DFT results

GaAlN2 [No. 156], (11-20)-oriented surface, t_film = 9.4 Å; GGA-PBEsol; calculated band gap: 2.32 eV
Ta4NbC5 [R-3m], neutral C vacancy (site 1 of 3), 40-atom cell; GGA-PBEsol; mean outward shift of the defect site's first shell of neighbours: 0.045 Å; largest shift of a host atom: 0.050 Å
Ga3P2As [Cm]; HSE06 hybrid DFT; calculated widest gap near the Fermi level: 1.997 eV; calculated gap between filled and empty levels: 1.997 eV
NaInH2O2 [C2]; r2SCAN meta-GGA; calculated band gap: 0.00 eV
AgCu2Al3 [No. 10], (110)-oriented surface, t_film = 9.5 Å; r2SCAN meta-GGA; mean distance to the nearest neighbour: 2.455 Å; distance between the film's outermost nuclei: 7.646 Å; shortest distance between two atoms: 2.414 Å
L12 TiCo3 [No. 221], (111)-oriented surface, t_film = 8.2 Å; GGA-PBE; magnetic moment: 0.72 μB/atom
In3Ga2P3As2 [Imm2], neutral Ga vacancy (next to 4 P), 30-atom cell, from the pure elements; PET-OMat-S (machine-learned potential); formation energy: 3.91 eV
PdAl2 [Fm-3m]; PET-MAD-S 1.6 (machine-learned potential); volume: 17.3 Å³/atom
Pb3CdS4 [R-3m], (11-20) surface, 10.4 Å film; GGA-PBE; electron affinity: 4.00 eV
Ga3AlAs4 [No. 6]; PET-OMAD-S (machine-learned potential); volume: 22.8 Å³/atom
Pt5NiGe3Si [No. 38], (010)-oriented surface, t_film = 6.9 Å; GGA-PBEsol; mean distance to the nearest neighbour: 2.400 Å; distance between the film's outermost nuclei: 5.187 Å; shortest distance between two atoms: 2.237 Å
InGaAl2O6 [No. 146], lead-on-aluminum substitution (Pb_Al) (site 2 of 2), 1 of 8 replaced; GGA-PBEsol; net spin moment of the cell: 0.926 μB; largest spin moment on one atom: 0.236 μB
wurtzite cadmium selenide, (10-10)-oriented surface, t_film = 7.5 Å; HSE06 hybrid DFT; ionization potential: 6.22 eV [expt.: CdSe (wurtzite, P63mc): ionisation energy = 6.5 eV]
PbSnSSe [No. 25]; GGA-PBE; lattice constant a: 4.249 Å; lattice constant b: 6.035 Å; lattice constant c: 4.408 Å
Ta2O5 [Cmmm], N substituting for O (site 1 of 3), 1 in 20; r2SCAN meta-GGA; net spin moment of the cell: 1 μB; largest spin moment on one atom: 0.626 μB
LaYTa2O8 [No. 3], neutral tantalum interstitial (Ta_i), 24-atom supercell, referenced to the pure elements; vdW-DF-cx (remark: doubtful: it includes the strain energy of another functional's geometry); formation energy: 4.46 eV
MgInAlO4 [R3m], Hg substituting for Al, 1 in 4; GGA-PBEsol; substitution energy: 8.06 eV
K2PdAs2 [Cmcm], (100) surface, 13.2 Å film; GGA-PBE; ionization potential: 2.56 eV
Ga2S2Te [No. 109], (100)-oriented surface, t_film = 7.2 Å; r2SCAN+rVV10; electron affinity: 3.35 eV
PtCuAl2 [No. 123], neutral antisite platinum on the copper sublattice (Pt_Cu), 32-atom supercell, referenced to the pure elements; GGA-PBEsol; formation energy: -1.40 eV
Sb2S2BrI [Pmn21], sheet, 1 layer; r2SCAN+rVV10; ionization potential: 5.88 eV
M-yttrium tantalate [No. 15]; r2SCAN meta-GGA; density: 7.535 g/cm³; mean distance to the nearest neighbour: 1.960 Å; lattice constant a: 6.990 Å; lattice constant b: 10.97 Å; lattice constant c: 5.060 Å; β of the conventional cell: 130.6 ° [expt.: b = 10.922 Å (powder X-ray diffraction, on the paper's own axes); YTaO4 (phase not stated): density = 7.5 g/cm³ (Nb-activated phosphor)]
Mg2Cu3Si [No. 194]; GGA-PBEsol; formation energy: -0.27 eV/atom
Y4TaSbNb2O16 [No. 5]; SevenNet-0 (machine-learned potential); transverse speed of sound in a polycrystal: 3.104 km/s; elastic Debye temperature: 443.1 K